Compound & Space group & System & Method & Result & measured \\
\hline
Sr3V2O8 & R-3m & - & HSE & calculated widest gap near the Fermi level 5.290 eV; calculated gap between filled and empty levels 5.290 eV & band gap 3.45 eV (powder, 295 K, UV-visible diffuse reflectance) \\
Cu2ZnSnS4 & Pmn21 & indium atom occupying a tin lattice site (In_Sn), sublattice concentration 1/4 & r²SCAN+rVV10 & calculated widest gap near the Fermi level 0.696 eV; calculated gap between filled and empty levels 0.000 eV & - \\
S & P32 & cobalt on a lattice site (Co_S) (site 2 of 2), sublattice concentration 1/27 & ωB97X & calculated widest gap near the Fermi level 6.675 eV; calculated gap between filled and empty levels 6.675 eV; net spin moment of the cell 3 μB; largest spin moment on one atom 2.449 μB & undoped S (native sulfur, Fddd): band gap 2.6 eV (approximate) \\
HfZr2SiC4 & P3m1 & - & HLE17 & calculated widest gap near the Fermi level 1.175 eV; calculated gap between filled and empty levels 1.175 eV & - \\